* low-cristobalite GaO4P: r2SCAN meta-GGA unit-cell parameter a 6.961 Å, lattice parameter b 6.989 Å, length of lattice vector c 6.886 Å, density ρ 3.266 g/cm^3, mean nearest-neighbour (NN) spacing 1.582 Å, avg. distance from Ga to its 4 NNs 1.822 Å; vs measured: a = 6.967, b = 6.967, c = 6.866 Å (diffraction, on the paper's own axes), density 3.26 g/cm³ (orthorhombic (pseudotetragonal), metastable modification, X-ray density)
* SeV (space group P63/mmc), -2.4% biaxial strain parallel to (0001): r2SCAN meta-GGA (remark: not the ground state) electronic density of states near the Fermi level (within about 0.2 eV) 0.077 states/eV per atom, electron spin polarization in an energy window around E_F 52.80 %, max. atomic spin moment m_s 2.702 μB, ΔE vs. the undeformed cell 10.80 meV/atom, mean in-plane normal stress in the tension-positive convention -3.815 GPa